Computed values

At the rev-vdW-DF2 level, alpha-tungsten carbide (+2.4% uniaxial strain along [0001]) shows a cell volume per atom of 10.6 A^3/atom. Experimentally, unstrained WC (P-6m2) has a volume of 10.38 Å³/atom (300 K, diffraction).
At the PBEsol level, CaFe2S4 [I4/m] shows a Debye temperature derived from elastic moduli of 252.9 K and a directionally averaged hole effective mass (harmonic mean) of 1.128 m_e.
At the PBEsol level, tetragonal LiAgGa2Se4 [I-4] (remark: doubtful) shows an ε(0) of 10.2.
At the r2SCAN level, Sr2AgAl [P4/mmm] shows a crystal density of 4.244 g/cm³, a nearest-neighbor distance averaged over all atoms of 3.395 Å, an a of 3.842 Å, a c lattice constant of 8.219 Å and a mean Al-site bond distance (CN = 8) of 3.430 Å.
At the LDA level, MoTeS4 [P2/m] (+1% biaxial strain in the (100) plane) shows a magnetization M of 0.14 μ_B/atom.
According to r2SCAN, orthorhombic AgSbS [Pmn2_1] has a cell volume per atom of 23.4 A^3/atom.
At the r²SCAN+rVV10 level, monoclinic Ge3S5Se [Cm] (+3% biaxial strain in the (001) plane) (remark: without LO-TO splitting) shows a top zone-centre optical mode of 383 1/cm.
According to PBEsol, wurtzite CdSe [P63mc] (+3.38% shear strain between [1-100] and [0001]) (remark: without LO-TO splitting) has a top zone-centre optical mode of 184 1/cm.
At the PET-OMat-S (machine-learned potential) level, WO3 [P21/c] (remark: doubtful) shows a frequency of the lowest Γ-point optical mode (negative values denote imaginary frequencies) of -143.2 1/cm.
At the r2SCAN level, orthorhombic In3P2As [Imm2] (remark: without LO-TO splitting) shows a top zone-centre optical mode of 326 1/cm.
According to DSH, trigonal K3HCl2 [P-3m1] (on the lattice of Rb3HCl2) has a calculated minimum vertical band gap of 7.122 eV.
According to r2SCAN, FrCsAgGaF6 [F-43m] has an electron effective mass of 0.44 m_e.
At the PBEsol level, famatinite-type Cu3AsSe4 (+1.6% uniaxial strain along [001], other dimensions held) (remark: without LO-TO splitting) shows a top zone-centre optical mode of 218 1/cm.
According to PET-OMAD-S (machine-learned potential), rhombohedral Al4NP3 [R3m] has a single-crystal elastic constant C44 of 39.72 GPa, a Voigt-Reuss-Hill Poisson ratio ν_VRH of 0.309, an empirical Vickers hardness estimate of 6.317 GPa, a polycrystalline P-wave velocity of 7.759 km s⁻¹, an isotropic aggregate VS of 4.082 km s⁻¹ and a Debye temperature derived from elastic moduli of 520.9 K.
According to PBEsol, orthorhombic ordered PbSbO2Br0.5Cl0.5 [Amm2] (+1.6% uniaxial strain along [001], other dimensions held) has an E_strain of 0.812 meV atom⁻¹ and a uniaxial stress σ (positive in tension) of 0.838 GPa.
At the HSE06+BSE level, RbK2TlBr4 [P2/m] shows an index of refraction at 589 nm (excitons included) of 2.012.